DFT results

| compound | symmetry | system | method | result | lab value |
|---|---|---|---|---|---|
| Al2NiS4 | C2/m | - | AM05 | maximum spin magnetic moment on a single atom 0.946 μ_B | - |
| VMnInF6 | P312 | uniaxial [11-20] strain of -1.2% | PBEsol | maximum spin magnetic moment on a single atom 4.126 μ_B; energy difference ΔE with respect to the unstrained lattice -0.332 meV/atom; σ_uniaxial (tensile > 0) -0.246 GPa | - |
| Ir8ReMn | P4/m | 120° magnetic spiral | r2SCAN | maximum spin magnetic moment on a single atom 3.607 μ_B | - |
| RhZnF6 | R-3 | - | mTASK | maximum spin magnetic moment on a single atom 0.845 μ_B | - |
| Li2MnSiSe4 | I-42m | - | AK13 | maximum spin magnetic moment on a single atom 4.452 μ_B | - |
| CaFeTeO6 | P312 | spins 120° spiral | PBEsol | maximum spin magnetic moment on a single atom 1.683 μ_B | - |
| beta-oxygen (O) | - | - | LDA | maximum spin magnetic moment on a single atom 1.000 μ_B; ΔE relative to C2/m 6.37 meV/atom | - |
| SrMnBi2 | I-4m2 | at 3 GPa | PBEsol | maximum spin magnetic moment on a single atom 3.634 μ_B | SrMnBi2 (I4/mmm) at ambient pressure: ordered moment = 3.75 μB (single crystal, for Mn, 10 K, single-crystal neutron diffraction) |